NaO3 in Imm2
functional: HSE06
largest atomic moment: 0.31 μB
magnetisation: 0.00 T
lead of parallel spins over the best other order: -3 meV per magnetic atom

Tl5Ni2Cl9 in C2/m
functional: r²SCAN+U
largest atomic moment: 1.65 μB
magnetisation: 0.00 T
lead of parallel spins over the best other order: -8.8 meV per magnetic atom

Sr2FeVO6 in Cmmm
functional: r²SCAN+U
largest atomic moment: 3.84 μB
magnetisation: 0.00 T
lead of parallel spins over the best other order: -202 meV per magnetic atom

WBrCl2 in Cmcm
functional: r²SCAN+U+rVV10
largest atomic moment: 1.84 μB
magnetisation: 0.00 T

K3MnFeS4 in P1
functional: HSE06
largest atomic moment: 4.13 μB
magnetisation: 0.00 T
lead of parallel spins over the best other order: -241 meV per magnetic atom

sodium manganese(III) oxide (NaMnO2) in P2_1/c
functional: PBE
largest atomic moment: 3.09 μB
magnetisation: 0.00 T
lead of parallel spins over the best other order: -71 meV per magnetic atom
measured: NaMnO2 (C2/m): ordered moment 2.92 μB (for Mn, neutron powder diffraction)

EuTiO3 in Pm-3m
functional: r²SCAN
remark: the magnetic order is undecided
largest atomic moment: 6.68 μB
magnetisation: 0.00 T
size of the spin polarisation at Fermi level: 0.0 %
lead of parallel spins over the best other order: -4 meV per magnetic atom
measured: EuTiO3 (I4/mcm): saturation moment per atom 1.386 μB (powder, in a saturating field, 1.3 K, saturation magnetisation above 1.4 T)

Cs3Fe2O3F3 in Cm
functional: r²SCAN+U
largest atomic moment: 3.68 μB
magnetisation: 0.00 T
lead of parallel spins over the best other order: -329 meV per magnetic atom

MnVO(PO4) in C2/c
functional: r²SCAN+U
remark: the magnetic order is undecided
largest atomic moment: 4.05 μB
magnetisation: 0.92 T
lead of parallel spins over the best other order: 0.6 meV per magnetic atom

Cs3Mn2O6 in R3m
functional: r²SCAN+U
remark: the magnetic order is undecided
largest atomic moment: 2.56 μB
magnetisation: 0.00 T
lead of parallel spins over the best other order: -30 meV per magnetic atom

VTcF7 in P4/m
functional: r²SCAN+U
largest atomic moment: 1.51 μB
magnetisation: 0.00 T
lead of parallel spins over the best other order: -38.4 meV per magnetic atom

Mn2FeF6 in P-31m
functional: PBE
largest atomic moment: 4.17 μB
magnetisation: 0.61 T
lead of parallel spins over the best other order: -68 meV per magnetic atom

CaMnF6 in R-3
functional: r²SCAN+U
largest atomic moment: 2.49 μB
magnetisation: 0.32 T
lead of parallel spins over the best other order: 0.0 meV per magnetic atom

CdNi3O4 in Pm-3n
functional: r²SCAN
largest atomic moment: 0.57 μB
magnetisation: 0.23 T
lead of parallel spins over the best other order: 4 meV per magnetic atom

CuFeO(AsO4) in C2/c
functional: r²SCAN
largest atomic moment: 3.90 μB
magnetisation: 0.00 T
lead of parallel spins over the best other order: -63 meV per magnetic atom

CsCuF4 in I4/mcm
functional: r²SCAN
largest atomic moment: 1.07 μB
magnetisation: 0.00 T
lead of parallel spins over the best other order: -273 meV per magnetic atom

Fe2Ir2H in I4/mmm
functional: r²SCAN
largest atomic moment: 3.04 μB
magnetisation: 0.00 T
size of the spin polarisation at Fermi level: 0.0 %
lead of parallel spins over the best other order: -206 meV per magnetic atom

UAsS in I4/mmm
functional: r²SCAN+rVV10
remark: the magnetic order is undecided
largest atomic moment: 2.35 μB
magnetisation: 0.47 T
size of the spin polarisation at Fermi level: 83 %
lead of parallel spins over the best other order: 1 meV per magnetic atom
measured: UAsS (P4/nmm): saturation moment per atom 0.39 μB (4.2 K, spontaneous moment from easy-axis magnetisation); UAsS (ZrSiS type, P4/nmm): ordered moment 1.2 μB (for U)

Li2FeSiO4 in P2/c
functional: r²SCAN+U
largest atomic moment: 3.34 μB
magnetisation: 0.00 T
lead of parallel spins over the best other order: -423 meV per magnetic atom

NiHfTa2O8 in P2
functional: PBE
largest atomic moment: 1.57 μB
magnetisation: 0.00 T
lead of parallel spins over the best other order: -6 meV per magnetic atom

KNiCoF6 in Pmmm
functional: r²SCAN+U
largest atomic moment: 3.11 μB
magnetisation: 0.00 T
lead of parallel spins over the best other order: -136 meV per magnetic atom

Mn2CoGe2 in P-6m2
functional: r²SCAN
largest atomic moment: 3.63 μB
magnetisation: 0.00 T
size of the spin polarisation at Fermi level: 0.0 %
lead of parallel spins over the best other order: -15.5 meV per magnetic atom

CoWO4·H2O in C2/c
functional: r²SCAN+U
largest atomic moment: 2.59 μB
magnetisation: 0.00 T
lead of parallel spins over the best other order: -6 meV per magnetic atom

Ag4U3O10 in Cmmm
functional: r²SCAN+U
remark: the magnetic order is undecided
largest atomic moment: 0.88 μB
magnetisation: 0.04 T
size of the spin polarisation at Fermi level: 2 %